Computed values

rev-vdW-DF2 gives W4STe7 (space group Cm) a ⟨dNN⟩ (W site, 6-fold coordination) of 2.698 Å. DFT (PBEsol) predicts that MgZnTe2 (space group P3m1) ((11-20) in-plane biaxial strain of +3%) (remark: doubtful) has a static relative permittivity of 10.3. PET-OMat-S (machine-learned potential) predicts that Hf2WTiO8 (space group Pm) ((001) in-plane biaxial strain of -2.4%) has a volume per atom of 11.9 Å³ per atom. DFT (PBE) predicts that SnSi3O8 (space group C2) ((001) in-plane biaxial strain of +1%) has an electron effective mass m* of 0.81 m0. PET-OMat-S (machine-learned potential) predicts that ThAsTe (space group P4/nmm) has a C44 of 40.73 GPa, a Poisson's ratio from the Hill-averaged bulk and shear moduli of 0.279, a polycrystalline P-wave velocity of 3.720 km s⁻¹, a shear sound speed (polycrystalline) of 2.060 km s⁻¹ and a Debye temperature ΘD from the average sound velocity of 226.1 K. DFT (PBE) gives Fe13Sn3 (space group Pm-3m) (fixed Fe13Ge3 cell) a calculated Eg of 0.00 eV. rev-vdW-DF2 gives ScNbN2Br2 (space group P-6m2) a ΔEf of -0.96 eV atom⁻¹. DFT (PBEsol) gives gallium nitride (space group P63/mmc) (at 10 GPa) a volume per atom of 10.6 Å³ per atom. As measured, GaN (P63mc) at ambient pressure has a volume of 11.52 Å³/atom (diffraction).